Computed values

At the PBEsol level, IrCo<sub>6</sub>Ag<sub>5</sub> [Cmmm, no. 65] shows a formation energy from the elements of 0.44 eV atom⁻¹.
At the optB86b-vdW level, Ti6Fe5Al [Immm] (remark: doubtful: it includes the strain energy of another functional's geometry) shows a formation energy from the elements of -0.42 eV atom⁻¹.
According to MS2, La<sub>2</sub>Au<sub>6</sub>In [Fm-3m, no. 225] (remark: doubtful: it includes the strain energy of another functional's geometry) has a formation energy from the elements of -0.53 eV atom⁻¹.
At the PBEsol level, Rb<sub>2</sub>CaF<sub>2</sub>I<sub>2</sub> [I4/mmm, no. 139] shows a formation energy from the elements of -2.49 eV atom⁻¹.
In experiments on AuCu (P4/mmm), the formation enthalpy is -18 kJ/mol (at 320 K, by liquid tin solution calorimetry). At the RPA@r2SCAN level, L10 AuCu [P4/mmm, no. 123] (remark: doubtful: it includes the strain energy of another functional's geometry) shows a formation energy from the elements of -0.06 eV atom⁻¹.
At the PET-OMat-S (machine-learned potential) level, ScGa<sub>2</sub>AlN<sub>4</sub> [Pmm2, no. 25] shows a formation energy from the elements of -0.98 eV atom⁻¹.
According to PBEsol, Cs<sub>2</sub>BaGe<sub>2</sub>Te<sub>4</sub> [C2/m, no. 12] has a formation energy from the elements of -0.79 eV atom⁻¹.
At the r2SCAN level, CaNiGe<sub>2</sub> [Cmcm, no. 63] shows a formation energy from the elements of -0.57 eV atom⁻¹.
At the HSE06 level, Al<sub>6</sub>NP<sub>4</sub>As [P3m1, no. 156] shows a formation energy from the elements of -0.64 eV atom⁻¹.
At the r2SCAN level, Mg<sub>3</sub>Zn<sub>2</sub>Se<sub>2</sub>Te<sub>3</sub> [Imm2, no. 44] shows a formation energy from the elements of -0.95 eV atom⁻¹.
At the GAM level, Pb<sub>6</sub>CdSnSe<sub>8</sub> [P2/m, no. 10] (remark: doubtful: it includes the strain energy of another functional's geometry) shows a formation energy from the elements of -0.37 eV atom⁻¹.
At the PBEsol level, TaGe [P2<sub>1</sub>3, no. 198] shows a formation energy from the elements of -0.38 eV atom⁻¹.
At the PBEsol level, Ni<sub>9</sub>ZnIn<sub>2</sub> [P4/mmm, no. 123] shows a formation energy from the elements of -0.08 eV atom⁻¹.
According to r2SCAN+rVV10, PtS<sub>2</sub>F<sub>2</sub> [C2/m, no. 12] has a formation energy from the elements of -0.49 eV atom⁻¹.
According to HSE06, WCo<sub>2</sub> [C2/m, no. 12] has a formation energy from the elements of 0.61 eV atom⁻¹.
At the LDA level, Rb<sub>2</sub>GeBr<sub>3</sub>Cl<sub>2</sub>I [P1, no. 1] (remark: doubtful: it includes the strain energy of another functional's geometry) shows a formation energy from the elements of -1.55 eV atom⁻¹.
According to PBEsol, BaLaFeRuO<sub>6</sub> [P-42<sub>1</sub>m, no. 113] has a formation energy from the elements of -2.19 eV atom⁻¹.
According to HSE06, Hg<sub>2</sub>PbBi<sub>5</sub> [Cm, no. 8] (remark: doubtful: it includes the strain energy of another functional's geometry) has a formation energy from the elements of 0.10 eV atom⁻¹.
At the WC level, V<sub>6</sub>C<sub>3</sub>P [R3, no. 146] (remark: doubtful: it includes the strain energy of another functional's geometry) shows a formation energy from the elements of -0.50 eV atom⁻¹.
At the r2SCAN level, KLaTi<sub>2</sub>O<sub>6</sub> [C2/m, no. 12] shows a formation energy from the elements of -3.29 eV atom⁻¹.
According to PBEsol+D3(BJ), Ba<sub>2</sub>AgCd<sub>4</sub>Al<sub>3</sub> [P-4m2, no. 115] (remark: doubtful: it includes the strain energy of another functional's geometry) has a formation energy from the elements of -0.15 eV atom⁻¹.
According to mBEEF, K2InBiI6 [R3, No. 146] (remark: doubtful: it includes the strain energy of another functional's geometry) has a formation energy from the elements of -1.06 eV atom⁻¹.
At the N12 level, Ge<sub>3</sub>STe<sub>2</sub> [Cm, no. 8] shows a formation energy from the elements of -0.08 eV atom⁻¹.
According to MACE-MPA-0 (machine-learned potential), Pt<sub>4</sub>BSi [C2/m, no. 12] has a formation energy from the elements of -0.44 eV atom⁻¹.